First-principles data

[r2SCAN meta-GGA] (0001) rhombohedral Ti2RuIr2Ge2 surface (R3m, No. 160): surface energy σ = 1.64 J/m2
[r2SCAN meta-GGA] (011) triclinic Y8In7SbO24 surface (P-1, No. 2): surface energy σ = 1.04 J/m2
[r2SCAN+U] WAs2O7 (C2): shear modulus G = 18 GPa, E = 44 GPa
[r2SCAN meta-GGA] monoclinic BiAuO2 (P21/m, No. 11), neutral Bi vacancy defect (Vac_Bi): change in net spin moment caused by a single vacancy = 0.00 μ_B
[r2SCAN meta-GGA] tetragonal Ag2BeSiTe4 (I-4, No. 82): net magnetization = 0.00 μB/atom
[r2SCAN meta-GGA] orthorhombic Zr5PdGe2 (Cmcm, No. 63): ΔH_f = -0.69 eV atom⁻¹
[the study of doping limits (r2SCAN+rVV10, against HSE06's band edges)] monoclinic Li4CdGe2Te2Se5 (Cc, No. 9): depth of the n-type pinning level below the bottom of the conduction band = 1.07 eV, p-type doping limit relative to the valence band maximum = 0.97 eV, lower of the n-type and p-type doping limits = 0.97 eV
[RPA, on RPBE's structures] (021) monoclinic Zr6N5 surface (C2/m, No. 12): RPA adsorption energy of CO = -2.26 eV
[r2SCAN+D3] (021) monoclinic Li2ZrSnS4 surface (P2/c, No. 13) (remark: perhaps lowered by a distortion): surface energy σ = 0.49 J/m2
[r2SCAN meta-GGA] tetragonal ScHf4C5 (I4/m, No. 87): net magnetization = 0.00 μB/atom
[r2SCAN meta-GGA] (110) orthorhombic SrCu2Si surface (Cmcm, No. 63): surface energy σ = 1.03 J/m2
[r2SCAN+U] monoclinic CuAl3O6 (Cm, No. 8): atomic volume = 9.6 A^3/atom
[r2SCAN meta-GGA] trigonal Ba13Au14Bi14 (P-3, No. 147): compression modulus = 42 GPa
[an optimally tuned hybrid (PBE-based, with a spin-orbit correction)] tetragonal LiTlCuInS4 (I-4, No. 82): calculated lowest direct band gap minus fundamental band gap from the optimally tuned hybrid = 0.00 eV
[r2SCAN meta-GGA] hexagonal CsTi24Ta6Ga9C18O6 (P-62m, No. 189): calculated band gap = 0.00 eV
[r2SCAN meta-GGA] trigonal CdZnHf4N3 (P3m1, No. 156): compression modulus = 161 GPa
[r2SCAN meta-GGA] ZrMnNi4 (F-43m): net magnetization = 0.85 μB/atom
[r2SCAN+U] Han purple (BaCuSi2O6) (I4/mmm, No. 139): ΔH_f = -2.78 eV atom⁻¹
[r2SCAN+rVV10] (010) orthorhombic MgBeI4 surface (I222, No. 23): surface energy σ = 0.11 J/m2
[a hydrogen-like model (on r2SCAN's band mass)] monoclinic Ca2CdO3 (C2/c, No. 15), La dopant on a Ca site (La_Ca) (remark: a hydrogen-like estimate): HSE06 energy separation between the deepest defect level and the nearest band edge = 0.02 eV, HSE06 depth of the La donor level below the CBM = 0.02 eV
[r2SCAN meta-GGA] orthorhombic BaSmAlO4 (P212121, No. 19): compression modulus = 121 GPa
[r2SCAN+rVV10] monoclinic Mg34SiTe36 (Pm, No. 6): calculated density = 3.81 g/cm^3, decomposition energy (negative if stable) = 25 meV per atom, cohesive energy per atom = 3.17 eV atom⁻¹
[a Pourbaix diagram (r2SCAN, with tabulated energies of ions and oxides)] orthorhombic Lu6PdGe2Si8 (Pmm2, No. 25), pH: 7: energy above the Pourbaix hull at pH = 7 and E = 0 V = 3.46 eV atom⁻¹, fraction of atoms, not counting oxygen and hydrogen, that pass into solution or the gas phase at pH 7 and a potential of 0 V = 91 %, volume ratio of oxygen-containing solid products to the parent phase at pH 7 and 0 V = 0.0
[HSE06 hybrid DFT] NaMg14GaS16 (I4/mmm): net magnetization = 0.00 μB/atom
[r2SCAN meta-GGA] Li9Ir8Al19 (P-31m), (11-24) surface: surface energy σ = 1.43 J/m2
[r2SCAN meta-GGA] (101) monoclinic Ca3ErSc7ThO16 surface (P21, No. 4): surface energy σ = 1.06 J/m2
[r2SCAN+U] rhombohedral Fe8TiO14 (R3, No. 146): compression modulus = 200 GPa
[r2SCAN+rVV10] NbS3 (P21/m), (102) surface: surface energy σ = 0.44 J/m2
[r2SCAN meta-GGA] (100) cubic Li4(BH4)(NH2)3 surface (I213, No. 199) (remark: perhaps lowered by a distortion): surface energy σ = 0.58 J/m2
[r2SCAN+rVV10] monoclinic In8AsP7 (Pm, No. 6): calculated density = 4.87 g/cm^3, decomposition energy (negative if stable) = 7 meV per atom, cohesive energy per atom = 3.41 eV atom⁻¹
[r2SCAN meta-GGA] (010) orthorhombic MgNiIr5CdB2 surface (Cmmm, No. 65), slab: large: ΔE_ads(H2O) at the r²SCAN level = -0.84 eV, ΔE_ads(NH3) at the r²SCAN level = -1.22 eV, ΔE_ad(H2O) − ΔE_ad(NH3) from DFT with r²SCAN = 0.38 eV
[r2SCAN+rVV10] triclinic Bi2B3Br3 (P1, No. 1): shear modulus G = 5 GPa, E = 14 GPa